When Heusler Ni2MnSn is calculated with LDA, the magnetic moment per atom is 0.95 μB/atom. When it is measured, the saturation moment per atom is 1.012 μB (saturation magnetisation).
When bcc elemental iron (under uniaxial strain of +2.4% in the [001] direction) is calculated with LDA, the magnetic moment per atom is 2.12 μB/atom. When unstrained Fe (α, bcc, Im-3m) is measured, the saturation moment per atom is 2.216 μB.
When L10 NiFe (space group P4/mmm) (pressurized to 3 GPa) is calculated with WC, the magnetic moment per atom is 1.54 μB/atom. In experiments on Fe0.5Ni0.5 (alloy, Fm-3m) at ambient pressure, the saturation moment per atom is 1.56 μB (single crystal, 300 K, disordered, volume magnetization).
When rhombohedral TaNbMn2Ru4 (space group R-3m) (ε_biax = -3% in the (0001) plane) is calculated with PBEsol, the magnetic moment per atom is 1.01 μB/atom.